BaAu2 (P6/mmm) | DFT-LDA (remark: doubtful) | electronic density of states near the Fermi level (within about 0.2 eV): 0.367 states/eV per atom | average band velocity magnitude at EF: 5.993 10⁵ m/s
BeAg2GeTe3Se (P1), +3% biaxial strain in the (001) plane, other dimensions held | HSE06 hybrid DFT | average nearest-neighbor distance ⟨dNN⟩: 2.506 Å | shortest center-to-vertex distance in the Ag coordination polyhedron: 2.779 Å | d_max from Ag to its first coordination shell: 2.905 Å
trigonal TiWSSe3 (P3m1) | GFN1-xTB (tight binding) (remark: doubtful: it relaxed to a cell whose proportions differ from the given one's by over 8%) | c33: 84.90 GPa | c44: 0.96 GPa | ν_VRH: 0.358
tetragonal W4MoAl (P4/mmm) | r2SCAN+rVV10 | formation energy per atom: 0.1 eV atom⁻¹
tetragonal AgIrCu (P4/nmm) | HSE06 hybrid DFT | electronic density of states near the Fermi level (within about 0.2 eV): 0.623 states/eV per atom
Al2AsSb (P-4m2), +2.4% biaxial strain in the (001) plane, other dimensions held | DFT (PBEsol) (remark: without LO-TO splitting) | top zone-centre optical mode: 336 1/cm
monoclinic ordered Mg0.75Zn0.25O (C2/m), -0.8% biaxial strain in the (010) plane | HSE06 hybrid DFT | calculated bandgap energy: 5.2 eV
SrPbLaTaO6 (Cm) | SevenNet-0 (machine-learned potential) (remark: without LO-TO splitting) | top zone-centre optical mode: 724 1/cm
tetragonal LuTe (P4/nmm) | DFT (PBEsol) (remark: doubtful) | phonon contribution to the basal-plane electrical resistivity at 300 K: 28.96 μΩ cm | electron-phonon coupling strength λ: 0.536 | conduction-electron mean free path at 300 K: 4.981 nm
Ti3Ru3BP2 (P-62m) | r2SCAN meta-GGA | electronic density of states near the Fermi level (within about 0.2 eV): 0.629 states/eV per atom
trigonal BaCu2GeS4 (P3_121), +1.6% biaxial strain in the (0001) plane | DFT (PBEsol) (remark: without LO-TO splitting) | top zone-centre optical mode: 376 1/cm
tetragonal CaAuZn2Sn (I4mm) | vdW-DF-C09 (remark: doubtful: it relaxed to a cell whose proportions differ from the given one's by over 8%) | formation energy per atom: -0.4 eV atom⁻¹
orthorhombic Sn2PbZnSeTe3 (Amm2) | PET-MAD-S 1.6 (machine-learned potential) | volume per atom: 32 Å^3/atom
rhombohedral Al4C3 | r2SCAN meta-GGA | volume per atom: 11 Å^3/atom; vs measured: volume = 11.42 Å³/atom (diffraction)
tetragonal Y5Te (P4/mmm) | DFT (PBEsol) (remark: without LO-TO splitting) | top zone-centre optical mode: 160 1/cm
cubic Li3Zn (Fm-3m) | DFT (PBEsol) | volume per atom: 16 Å^3/atom
famatinite Cu3SbS4 | BLYP | electronic density of states near the Fermi level (within about 0.4 eV): 0.539 states/eV per atom
monoclinic ZrSnSe2Te2 (C2/m) | PET-MAD-S 1.6 (machine-learned potential) | Hill-averaged shear modulus GH: 11.39 GPa | VRH Young's modulus: 28.57 GPa | ν_VRH: 0.254 | polycrystalline longitudinal elastic wave velocity vl: 2.467 km/s | S-wave velocity of the polycrystalline material: 1.416 km/s | Debye characteristic temperature from elastic data: 150.1 K
SrZnGa (P63/mmc) | PET-OMat-S (machine-learned potential) | c44: 24.45 GPa | ν_VRH: 0.266 | polycrystalline longitudinal elastic wave velocity vl: 3.540 km/s | S-wave velocity of the polycrystalline material: 2.000 km/s | Debye characteristic temperature from elastic data: 226.2 K
orthorhombic Mg4MnSe2Te3 (Imm2) | r2SCAN meta-GGA (remark: not the ground state; doubtful) | hole effective mass (harmonic mean over directions): 0.569 m_0
Mg3Co4Si4 (I-43m) | HSE06 hybrid DFT | calculated bandgap energy: 0.0 eV
monoclinic Cs2HgBr3Cl (Cm) | r2SCAN+SOC | formation energy per atom: -1.6 eV atom⁻¹
rhombohedral Al4PAs2Sb (R3m) | M08-HX | calculated minimum direct band gap: 3.609 eV
monoclinic Cu5Sn (C2/m) | DFT (PBEsol) | formation energy per atom: 0.0 eV atom⁻¹
tetragonal HfCo2B2 (I4/mmm) | PBEsol+DMFT | largest local d moment surviving at long times in the paramagnet: 0.054 μ_B | maximum equal-time d-shell moment: 1.423 μ_B | quasiparticle mass renormalization: 1.179
tetragonal CaIrRuSn2 (I-4m2) | HISS+SOC (remark: without LO-TO splitting) | top zone-centre optical mode: 252 1/cm
Ca2AlF8 (C2/m) | SevenNet-0 (machine-learned potential) | bulk modulus B: 64 GPa
Ruddlesden-Popper Ba2SnO4 (I4/mmm), +1% uniaxial strain along [110] | HSE06 hybrid DFT | calculated minimum direct band gap: 4.678 eV
orthorhombic KTlAgTaSe4 (I222) | r2SCAN+D3(BJ)-ATM | lowest optical-branch frequency at the BZ center (negative for an imaginary mode): 11.17 1/cm | ε∞ (isotropic average): 6.702 | zero-frequency electronic refractive index (directional average): 2.589
rhombohedral HgO (R3m) | HSE06 hybrid DFT | volume per atom: 18 Å^3/atom; vs measured: HgO (Imm2): volume = 16.13 Å³/atom (diffraction)
orthorhombic ordered Mo0.5W0.5Au4 (Cmmm) | PET-MAD-S 1.6 (machine-learned potential) | bulk modulus B: 130 GPa
trigonal V4ZrS5Se5 (P3m1) | MS-PBEl (remark: doubtful: it includes the strain energy of another functional's geometry) | formation energy per atom: -0.8 eV atom⁻¹